Calculated properties

- CaCl2-type CaBr2 (space group Pnnm), +2.4% biaxial strain in the (100) plane, other dimensions held: MACE-MPA-0 (machine-learned potential) (remark: doubtful) E(ε) − E(0) 6.025 meV atom⁻¹, mean biaxial stress (tension positive) 1.103 GPa
- Al1 B5 Ga1 In1 N8 (space group Pm), ε_biax = -2.25% in the (001) plane, all other strains zero: PBEsol theoretical energy band gap 2.58 eV
- B5 Ga1 P6 (space group P31m): PBE electron effective mass m* 0.31 mₑ
- ordered BaZr0.5Ti0.5O3 (space group P4/mmm): PBEsol ΔH_f -3.27 eV per atom
- AgSbTeSe (space group R3m), on the lattice of AuSbTeSe: r2SCAN average nearest-neighbor distance 2.884 Å, mean Ag-site bond distance (CN = 6) 2.898 Å
- In2Sn2O7 (space group C2/m), at 6 GPa: PBEsol V/N 13.9 Å³ per atom
- SiGe (space group P21/m), +2% biaxial strain in the (001) plane: PBE E(ε) − E(0) 9.198 meV atom⁻¹, mean biaxial stress (tension positive) 3.291 GPa
- Fe1 Ni3 (space group I4/mmm), biaxial ε_∥ = -2.4%, (001) plane: CHGNet 0.3.0 (machine-learned potential) V/N 10.8 Å³ per atom [lab value: unstrained Fe1 Ni3 (Pm-3m): volume 11.14 Å³/atom (diffraction)]